At the HSEsol level, a (100) slab of Li₂MgTiO₄ [I4̄m2] (film thickness 4.0 Å) shows an E_vac − E_CBM of 1.45 eV.
At the PET-MAD-S 1.6 (machine-learned potential) level, W₂Rh₃Zn [P4/mmm] (remark: without LO-TO splitting) shows a top zone-centre optical mode of 235 cm-1.
According to DFT (r2SCAN), the (11-20) surface of Ta4GaGeC2 [P-6m2] (6.3 Å film) has a surface energy γ of 2.51 J/m^2.
At the optPBE-vdW level, a neutral Cs vacancy in CsLiMgS2 [I-4m2] (25-atom cell) shows a total spin magnetic moment of the cell of 0.951 Bohr magnetons and a maximum local spin moment of 0.083 Bohr magnetons.
At the optB88-vdW level, Sb substituting for Si (12-fold site) in C49 TiSi2 [Cmcm] (1 in 36) shows a density of states within about 0.4 eV of the Fermi energy of 0.322 states/eV per atom.
According to DFT (r2SCAN), Cd9Se3Te5S [P31m] (close pair) has a pair binding energy (negative = bound) of 0.108 eV.
According to DFT (r2SCAN), a Sn substitutional on Si (SnSi) (next to 2 Co, 2 Ni and 6 Si) in RuCo₂Ni₂Si₁₀ [I4/mmm] (5% Sn-doped) has a mean dopant-site bond length (CN = 10) of 2.621 angstrom and a change in average atomic volume of 2.644 %.
At the DFT (r2SCAN) level, a neutral As interstitial in Ti4As3 [I-43d] (28-atom cell, As-rich) shows an E_form of 4.66 eV.
According to DFT-PBEsol, a (101̄0) slab of Cu₅In [P6̄2m] (film thickness 7.9 Å) has a work function of 4.60 eV.
At the PBEsol+SOC level, a (010) slab of Cu₂NiO₃ [Pmmn] (film thickness 18.7 Å) (remark: not the ground state) shows a density of states within about 0.2 eV of the Fermi energy of 0.589 states/eV per atom, a maximum local spin moment of 1.333 Bohr magnetons and a maximum absolute local orbital moment of 0.122 Bohr magnetons.
At the hybrid DFT (HSE06) level, a (101) slab of ordered CoGa₀.₈Al₀.₂ [P4/mmm] (film thickness 11.1 Å) shows a theoretical Eg of 0.00 eV.
When Bi2Se3 (R-3m) is measured, the band gap is 0.2 eV (trigonal layered, optical measurement). According to HSE06+D3(BJ), rhombohedral Bi2Se3 [R-3m] has a theoretical largest gap near EF of 0.838 eV and a theoretical HOMO-LUMO gap of 0.838 eV.